## Cd5S3Te2 in Imm2, orthorhombic
Stillinger-Weber (force field) results
remark: without LO-TO splitting
highest Γ-point phonon frequency: 365 1/cm

## Ti2Nb3N5 in C2/m, (010) surface, 8.6 Å film
r2SCAN results
vacuum work function: 2.75 eV

## CoSeBr in C2/m, monoclinic, 2D sheet, 1 monolayer
r2SCAN+rVV10 results
calculated E_g^dir: 1.337 eV

## V4MnAl in P4/mmm, Nb substituting for V (next to 4 Al, 1 Mn and 9 V), 1 in 16
HSE06 results
average DOS within approximately ±0.4 eV of the Fermi level: 0.713 states/eV per atom

## (0 0 1) CsNaZnS2 surface in C2/c, monoclinic, 8.2 Å slab
LDA results
IP: 4.47 eV

## B3N2As in P3m1, trigonal, neutral B-site vacancy (V_B) (site 3 of 6), cell size N_atoms = 48
PBEsol results
average DOS within approximately ±0.4 eV of the Fermi level: 0.077 states/eV per atom

## (1 0 0) V5Au surface in Cmmm, orthorhombic, 6.5 Å slab
HSE06 results
vacuum work function: 4.82 eV

## PdTe, (11-20) surface slab, ~10 Å thick, outermost Pd replaced by Fe
TM results
average DOS within approximately ±0.2 eV of the Fermi level: 0.693 states/eV per atom
maximum spin magnetic moment on a single atom: 2.114 μ_B

## HfZrNb2Sn2 in I4mm, tetragonal, Sb substituting for Sn (Sb_Sn) (next to 4 Hf, 4 Nb and 1 Zr), 1/10 substitution
OFR2 results
average DOS within approximately ±0.4 eV of the Fermi level: 0.548 states/eV per atom

## In3Cu2Co2Sb3 in P3m1, trigonal
LDA results
remark: doubtful: it includes the strain energy of another functional's geometry
E_form: 0.02 eV per atom

## HfMo2 in Fd-3m, cubic, neutral H interstitial (H_i), cell size N_atoms = 24
r2SCAN results
maximum displacement of a host atom from its unrelaxed position: 0.057 Å

## TaCo3 in P63/mmc, Cu substituting for Co, 1 in 18
SOGGA11 results
remark: doubtful: the average over energy may be far from the value at the Fermi level itself, and can even change the other way
average DOS within approximately ±0.4 eV of the Fermi level: 1.052 states/eV per atom

## Zr6PtIn in Pm-3, cubic
PBEsol results
average DOS within approximately ±0.4 eV of the Fermi level: 1.030 states/eV per atom

## Na2GeSe3 in P21/c, monoclinic, Br substituting for Se (Br_Se) (site 2 of 3), 1/24 substitution
r2SCAN+rVV10 results
remark: doubtful
calculated max. energy gap near E_F: 0.982 eV
lab value: undoped Na2GeSe3 (P21/c): band gap 2.6 eV (absorption edge in optical transmission)

## Pd13In3 in Amm2, orthorhombic, Zn substituting for In (Zn_In) (next to 1 In and 11 Pd), 1/6 substitution
PBEsol results
substitution energy: 0.48 eV

## CaMg2MnSe4 in Fmmm, neutral Ca vacancy, 32-atom cell
PBEsol results
net spin magnetic moment per cell: 0.000 μ_B
maximum spin magnetic moment on a single atom: 4.148 μ_B

## Pt5SSe4Te5 in P3m1, neutral Te vacancy (site 4 of 5), 45-atom cell, from the pure elements
r2SCAN+rVV10 results
formation enthalpy: 1.39 eV

## (1 1 0) Sc2RuCo surface in P4/mmm, tetragonal, 11.1 Å slab
optB86b-vdW results
remark: doubtful: it includes the strain energy of another functional's geometry
surface energy per unit area: 2.13 J/m^2

## MgPd2As in Pnma, (001) surface, 8.4 Å film
HSE06 results
calculated band-gap energy: 0.00 eV

## (0 0 1) RbSb surface in P212121, orthorhombic, 19.1 Å slab
r2SCAN+rVV10 results
calculated band-gap energy: 0.94 eV
lab value: bulk RbSb (P212121): band gap 0.88 eV

## (1 0 0) LaCuRhGe2 surface in I-4m2, tetragonal, 6.3 Å slab
r2SCAN results
average DOS within approximately ±0.2 eV of the Fermi level: 0.533 states/eV per atom

## (10-10) CoSn surface in P63/mmc, hexagonal, 10.0 Å slab
HSE06 results
average DOS within approximately ±0.2 eV of the Fermi level: 0.483 states/eV per atom

## BaSr2Cu in R-3m, (11-20) surface, 4.3 Å film
r2SCAN results
mean nearest-neighbour (NN) spacing: 3.364 Å
film thickness measured between the outermost atomic centers: 2.630 Å
separation of the closest pair of atoms: 2.990 Å

## Sc2S3 in Fddd, orthorhombic, Se substituting for S (Se_S) (site 2 of 2), 1/24 substitution
HSE06 results
calculated max. energy gap near E_F: 1.946 eV
calculated gap between the highest occupied and lowest unoccupied levels: 1.946 eV
lab value: undoped Sc2S3 (Fddd): band gap 2.8 eV

## SrAgCrTe3 in P21/m, monoclinic
r2SCAN results
E_form: -0.84 eV per atom

## Y6GeTe3Se2 in C2/m
LDA results
average DOS within approximately ±0.4 eV of the Fermi level: 0.415 states/eV per atom

## Sr2Ga2Al in C2/m, monoclinic
vdW-DF-C09 results
average DOS within approximately ±0.4 eV of the Fermi level: 0.515 states/eV per atom

## BaMgGe in Cmcm
EV93 results
average DOS within approximately ±0.4 eV of the Fermi level: 0.241 states/eV per atom

## MgZnSc4Se8 in F-43m
PBEsol results
V/N: 23.8 Å^3/atom

## (1 0 1) NaAlPo2 surface in I4/mcm, tetragonal, 8.0 Å slab
PBEsol results
calculated E_g^dir: 1.265 eV

## Sr3MgAl8 in R3m, rhombohedral
TM results
remark: doubtful
average DOS within approximately ±0.4 eV of the Fermi level: 0.553 states/eV per atom

## VB2, (10-11) surface slab, ~8 Å thick, outermost V replaced by Ti
PBEsol results
mean nearest-neighbour (NN) spacing: 1.879 Å
thickness between the outermost atoms: 6.461 Å
distance from a substituted site to the nearest host atom in the film: 2.230 Å